We ran r2SCAN on Cd3Hg2SeTe4 (R3m) and found that its formation energy is -0.44 eV per atom.

When GaB3N4 (P-43m) is calculated with RPA@r²SCAN, the formation energy is -0.79 eV per atom.

We ran r2SCAN on Ba2AuO2I (R-3m) and found that its formation energy is -2.17 eV per atom.

When Ba4PN (P2/m) is calculated with BEEF-vdW, the formation energy is -0.64 eV per atom.

We ran MACE-MPA-0 (machine-learned potential) on W3Mo3Al2 (Pmm2) and found that its formation energy is -0.17 eV per atom.

When K3AuSeS (R3c) is calculated with PET-OMAD-S (machine-learned potential), the formation energy is -0.95 eV per atom.

We ran PET-OMat-S (machine-learned potential) on In2GaAl3As6 (P3m1) and found that its formation energy is -0.34 eV per atom.

We ran AM05 on ScLa2Ga3 (P4/mmm) and found that its formation energy is -0.57 eV per atom.

We ran TM on Hf2Zr3MoN6 (P-62m) and found that its formation energy is -1.60 eV per atom.

When Cs2KMoCl6 (Fm-3m) is calculated with HSE06, the formation energy is -1.79 eV per atom.

We ran PBEsol on BaV2O6 (barium metavanadate) (Pbam) and found that its formation energy is -2.60 eV per atom. Experimentally, BaV2O6 (C222) has a formation enthalpy of -2280 kJ/mol (298 K, thermochemical tables).

When Cu2CdI4 (P-42m) is calculated with rSCAN (remark: doubtful: it includes the strain energy of another functional's geometry), the formation energy is -0.54 eV per atom.

When Rh2CuSi (P4/mmm) is calculated with PBEsol, the formation energy is -0.54 eV per atom.

When Ba2H2BrCl3 (Pm) is calculated with PET-OMat-S (machine-learned potential), the formation energy is -1.98 eV per atom.

When CaAl2Se4 (I-4) is calculated with PET-OMat-S (machine-learned potential), the formation energy is -1.17 eV per atom.

We ran TM on Pt3S2Se4 (P-3m1) (remark: doubtful: it includes the strain energy of another functional's geometry) and found that its formation energy is -0.36 eV per atom.